DFT results

Crystal & Symmetry & Case & expt. & Method & Remark & Result \\
\hline
Ti$_2$TaNbRu$_4$ & P4/mmm, #123 & - & - & r2SCAN+D3(BJ) & - & density of states within about 0.2 eV of the Fermi energy 0.870 states/eV per atom \\
Pb3ZnS2Se2 & R3m & - & - & HSE06 & - & computed band gap 0.52 eV \\
CdZnSSe & R3m, #160 & uniaxially strained by -3% along [0001] & - & r2SCAN & - & lattice parameter a 4.086 Å; lattice parameter c 19.70 Å; calculated density 5.051 g/cm3; avg. NN distance r$_{NN}$ 2.443 Å; shortest Se–neighbor distance in the first coordination shell 2.416 Å; maximum first-shell bond length around selenium 2.582 Å \\
VO$_2$ & Fm-3m, #225 & - & - & LDA+U & - & density of states within about 0.2 eV of the Fermi energy 0.601 states/eV per atom; Fermi-surface average of v$_F$ 1.959 10⁵ m/s; spin polarization near E$_F$ 91.96 %; largest atomic spin magnetic moment 1.260 μ_B \\
Ga$_6$P$_5$As & Pmm2, #25 & - & - & PBEsol & - & formation energy from the elements -0.39 eV/atom \\
AuScTe2 & I-42d & - & - & PBEsol & without LO-TO splitting & highest phonon wavenumber at q = 0 (without LO–TO splitting) 240 cm-1 \\
Sc2CdO4 & R3m & - & - & PBEsol & - & Debye temperature from elastic constants 381.1 K \\
MgCd$_2$S$_2$Se & I-4m2, #119 & - & - & r2SCAN & - & lattice parameter a 4.177 Å; lattice parameter c 17.55 Å; calculated density 4.255 g/cm3; avg. NN distance r$_{NN}$ 2.522 Å \\
Sr$_2$AgGa & P4/mmm, #123 & - & - & MACE-MPA-0 (machine-learned potential) & - & formation energy from the elements -0.32 eV/atom \\
CuAgIn4Sn4 & Amm2 & - & - & PBEsol & - & mean interatomic distance between copper and its 12 nearest neighbouring atoms 3.024 Å \\
ZnSiGeO$_5$ & C2/c, #15 & - & - & r2SCAN & - & formation energy from the elements -2.12 eV/atom \\
Sn$_2$CGe & P6$_3$mc, #186 & - & - & HSEsol & - & cell volume per atom 21.3 Å^3/atom \\
Ba$_2$Ca$_2$P$_2$O & I4/mmm, #139 & - & - & vdW-DF2 & - & formation energy from the elements -1.98 eV/atom \\
Sn$_3$Ge$_8$Si & P3m1, #156 & - & - & LDA & - & Hill-averaged shear modulus G$_H$ 32.95 GPa; VRH Young's modulus 84.23 GPa; elastic stiffness constant C$_{11}$ 107.0 GPa; elastic stiffness constant C$_{12}$ 47.18 GPa; elastic stiffness constant C$_{13}$ 31.71 GPa; elastic stiffness constant C$_{33}$ 135.4 GPa \\
NbZr$_5$N$_6$ & P4/mmm, #123 & - & - & HSE03+SOC & - & cell volume per atom 11.7 Å^3/atom \\
CsRbLiRhBr$_6$ & P3m1, #156 & ε$_{biax}$ = +3% in the (11-20) plane & - & PBEsol & - & cell volume per atom 31.4 Å^3/atom \\
CsRbV2N4 & F-43m & - & - & AM05 & - & cell volume per atom 17.8 Å^3/atom \\
SrPd$_2$Al & Pmmn, #59 & - & - & N12 & - & density of states within about 0.2 eV of the Fermi energy 0.367 states/eV per atom \\
Li3BrICl & Cc & +0.75% biaxial strain in the (100) plane & - & HSE06 & - & computed minimum direct band gap 5.474 eV \\
Li$_2$BaMg$_2$Ga$_2$ & R-3m, #166 & using the Li$_2$BaMg$_2$Si$_2$ cell parameters & - & SOGGA & - & density of states within about 0.2 eV of the Fermi energy 0.677 states/eV per atom \\
ZnSiSb2 & I-42d & +1% biaxial strain in the (100) plane & - & HSE06 & - & lowest optical-branch frequency at the BZ center (negative for an imaginary mode) 60.34 cm-1 \\
BaSr$_5$Si$_2$O$_{10}$ & Fmm2, #42 & ε$_{biax}$ = -3.6% in the (001) plane & - & LDA & - & computed band gap 3.52 eV \\
HfAu$_2$In & Fm-3m, #225 & - & volume 17.28 Å³/atom (diffraction) & AM05 & - & cell volume per atom 18.6 Å^3/atom \\
AlBiTe$_2$ & C2/c, #15 & - & - & MACE-MPA-0 (machine-learned potential) & - & formation energy from the elements -0.23 eV/atom \\